Calculated properties

PET-OMat-S (machine-learned potential) run on In3S4 in P-43m finished: V/N = 28.9 Å³ per atom [observed: In3S4 (Fd-3m): volume = 22.02 Å³/atom (diffraction)]
MACE-MPA-0 (machine-learned potential) run on Cu4As6N12O in I-43m finished: arithmetic mean of the Voigt and Reuss shear moduli = 28.18 GPa, isotropic Young's modulus in the Voigt–Reuss–Hill (VRH) scheme = 77.07 GPa, C11 = 122.5 GPa, C12 = 84.15 GPa, C44 = 36.46 GPa, polycrystalline Poisson's ratio ν (Hill average) = 0.367
PBEsol+DMFT run on Mn3Co4Pt3 in P3m1 finished: calculated band gap = 0.00 eV
HSE06+D3(BJ) run on ferrocene (C10H10Fe) in P21/c, P = 3 GPa finished: calculated band gap = 4.96 eV
DFT-r2SCAN run on ordered In0.75Ga0.25As0.75Sb0.25 in Amm2 finished: arithmetic mean of the Voigt and Reuss shear moduli = 29.31 GPa, isotropic Young's modulus in the Voigt–Reuss–Hill (VRH) scheme = 74.75 GPa, polycrystalline Poisson's ratio ν (Hill average) = 0.275, HV (empirical estimate) = 4.426 GPa, polycrystalline longitudinal elastic wave velocity vl = 4.137 km/s, polycrystalline transverse sound velocity = 2.304 km/s
PET-OMat-S (machine-learned potential) run on LuSF in R-3m, sheared by +2.25% between the [0001] and [11-20] axes finished: strain energy = 0.792 meV atom⁻¹, shear stress τ = 0.620 GPa
r2SCAN+rVV10 run on AgCuAuSn in Pmmm finished: average DOS within approximately ±0.2 eV of the Fermi level = 0.283 states/eV per atom
DFT-r2SCAN run on Ag2HgSnSe4 in Pmn21, +1% axial strain in the [010] direction finished: V/N = 28.3 Å³ per atom [observed: unstrained Ag2HgSnSe4 (Pmn21): volume = 27.13 Å³/atom (diffraction)]
DFT-r2SCAN run on Ta8Nb2Pd in C2/m, -1.6% axial strain in the [010] direction finished: V/N = 17.7 Å³ per atom
rVV10 run on Sr8Ir4CoPd3 in R3m finished: net spin moment = 0.13 Bohr magnetons per atom
TPSS run on TiNi3 in Fm-3m finished: average DOS within approximately ±0.2 eV of the Fermi level = 0.837 states/eV per atom, ⟨vF⟩ = 2.634 10⁵ m/s
MS-B86bl run on C3Br5AuClN in P21/m (remark: doubtful: the cell's symmetry or starting geometry may have kept it from a lower structure) finished: direction-averaged hole mass mh (harmonic mean) = 2.473 m₀
vdW-DF2 run on TiVO3 in R3c finished: net spin moment = 0.00 Bohr magnetons per atom
DFT-PBEsol run on VNi in P4/mmm finished: bulk elastic modulus = 227 GPa
r2SCAN+rVV10 run on C15Bi2O15W3 in P-1, P = 0.5 GPa finished: unit cell dimension a = 6.700 Å, cell parameter along the b axis = 10.56 Å, crystal density = 4.111 g/cm³, average nearest-neighbor distance ⟨dNN⟩ = 1.316 Å, shortest O nearest-neighbour distance = 1.143 Å, maximum distance from O to its first-shell neighbors = 1.152 Å [observed: C15Bi2O15W3 (P-1): a = 6.927, b = 10.853, c = 17.25 Å (X-ray diffraction, on the paper's own axes)]
DFT-r2SCAN run on Zr4Co4AlIn in C2/m finished: average DOS within approximately ±0.2 eV of the Fermi level = 0.822 states/eV per atom
TM run on KPtO6I in P312 (remark: doubtful) finished: electron effective mass = 3.08 m₀
DFT-PBEsol run on MnPt9Au2 in P4/mmm finished: net spin moment = 0.38 Bohr magnetons per atom
DFT-r2SCAN run on In3Al5PAs7 in Pm finished: unit cell dimension a = 7.113 Å, cell parameter along the b axis = 4.108 Å, c-axis lattice parameter = 13.60 Å, crystal density = 4.388 g/cm³, average nearest-neighbor distance ⟨dNN⟩ = 2.470 Å, ∠(a, c) of the conventional cell = 99.93 deg
DFT-r2SCAN run on Ag4TiTe4 in I-42m finished: electron effective mass = 0.98 m₀
DFT-r2SCAN run on CaGeTe2 in Fd-3m finished: direction-averaged hole mass mh (harmonic mean) = 0.643 m₀, energy difference ΔE with respect to the R-3m ordered configuration = 0.705 meV atom⁻¹
HLE17 run on GeSe2 in P3121 finished: direction-averaged hole mass mh (harmonic mean) = 1.087 m₀
HSE06+BSE run on krypton (Kr) in Fm-3m finished: lowest direct exciton binding energy = 2.007 eV, lowest bright exciton energy = 6.643 eV, absorption edge at α = 10 μm⁻¹ = 6.412 eV, 589 nm reflectivity = 3.739 %, real refractive index (589 nm) = 1.479 [observed: Kr (solid, Fm-3m): exciton binding energy = 1.5 eV (Frenkel exciton ground state), refractive index = 1.346 (at 546.1 nm, solid at the triple point)]
r2SCAN+D3(BJ) run on AlSeCl in Pmmn finished: V/N = 21.4 Å³ per atom
rVV10 run on C11H8BrN3O in P-1 finished: calculated band gap = 2.05 eV
GLLB-SC run on orthorhombic cadmium diphosphide, P = 1 GPa finished: direction-averaged hole mass mh (harmonic mean) = 0.585 m₀
SevenNet-l3i5 (machine-learned potential) run on 6H-zinc sulfide, -1.5% axial strain in the [11-20] direction finished: V/N = 20.1 Å³ per atom [observed: unstrained ZnS (4-layer polytype, P63mc): volume = 19.81 Å³/atom (diffraction)]
r2SCAN+D4 run on C5H7N11O6 in P-1, P = 0.5 GPa (remark: doubtful) finished: direction-averaged hole mass mh (harmonic mean) = 4.375 m₀
DFT-r2SCAN run on Sn2GeSe6, sheet, under an in-plane biaxial strain of -0.5% finished: average nearest-neighbor distance ⟨dNN⟩ = 2.629 Å, thickness excluding van der Waals radii = 3.209 Å, shortest Sn nearest-neighbour distance = 2.685 Å, maximum distance from Sn to its first-shell neighbors = 2.720 Å
MACE-MPA-0 (machine-learned potential) run on ScAg5As in P4/mmm, keeping the ScPd5As lattice finished: arithmetic mean of the Voigt and Reuss shear moduli = 36.21 GPa, isotropic Young's modulus in the Voigt–Reuss–Hill (VRH) scheme = 102.3 GPa, C11 = 221.2 GPa, C12 = 174.9 GPa, C13 = 182.4 GPa, C33 = 225.7 GPa
PET-MAD-S 1.6 (machine-learned potential) run on Ti3NiS6 in R-3, under biaxial strain of +0.8% in the (0001) plane finished: strain energy = 1.192 meV atom⁻¹, mean in-plane normal stress in the tension-positive convention = 1.393 GPa
DFT-HSE06 run on rock-salt SnTe in Fm-3m, -2.4% uniaxial strain along [001] finished: strain energy = 9.393 meV atom⁻¹, uniaxial tensile stress (negative in compression) = -5.288 GPa